First-principles data

GGA-PBEsol run on As3Sr5 (P63/mcm), Ba-on-Sr substitution (BaSr) (3-fold site), 1-in-20 replacement finished: density of states within about 0.4 eV of the Fermi level = 0.276 states/eV per atom
HSE06+D3(BJ) run on CdI2-type Se2Sn, Lu-on-Sn substitution (LuSn), 1-in-9 replacement finished: computed widest gap near the Fermi level = 0.970 eV, computed gap between filled and empty levels = 0.000 eV [measured: undoped Se2Sn (1T layered hexagonal (trigonal), P-3m1): band gap = 1.0 eV (optical absorption)]
MS-PBEl run on Na2O4RbSb (I-42m), (100) slab, 14.9 Å thin film finished: computed smallest direct gap = 2.947 eV
HSE run on AsNi2 (Fm-3m), (111) slab, 6.2 Å thin film finished: density of states within about 0.2 eV of the Fermi level = 0.439 states/eV per atom
GGA-PBEsol run on hexagonal LiO, W-on-Li substitution (WLi) (site 2 of 2), 1-in-16 replacement finished: lattice constant a = 3.007 Å, lattice constant c = 8.701 Å, mean distance from the doped site to its 6 nearest neighbours = 1.961 Å, change in volume per atom = 6.613 %
r²SCAN+D4+SOC run on tetragonal CuO2Sr finished: density of states within about 0.4 eV of the Fermi level = 0.179 states/eV per atom
r²SCAN run on Mo3O8Zn2 (P63mc), Ta-on-Mo substitution (TaMo), 1-in-6 replacement (remark: doubtful: this method may have relaxed the cell to another structure than the given one) finished: density of states within about 0.4 eV of the Fermi level = 0.159 states/eV per atom
r²SCAN run on InAlPAs (P-4m2), neutral As-on-P antisite, 32-atom cell finished: mean outward shift of the defect site's first shell of neighbours = 0.056 Å, largest shift of a host atom = 0.061 Å
HSE12 run on AgBSe2, neutral Se vacancy (VSe) (4-fold site) in a sheet, calculated in a cell of 32 atoms finished: computed widest gap near the Fermi level = 2.163 eV, computed gap between filled and empty levels = 2.163 eV
GGA-PBEsol run on AgBaO2 (P4/mmm), neutral Ag vacancy (VAg), calculated in a cell of 32 atoms finished: density of states within about 0.4 eV of the Fermi level = 0.518 states/eV per atom
vdW-DF-cx run on Ba3MoO6 (R-3), Nb-on-Mo substitution (NbMo) (site 2 of 2), 1-in-4 replacement finished: net spin moment of the cell = 1 μB, largest spin moment on one atom = 0.089 μB
PBEsol+DMFT run on BaV2CoO8 (P-3) finished: largest lasting moment of a d shell in the paramagnet = 1.020 μB, largest instantaneous moment of a d shell = 1.568 μB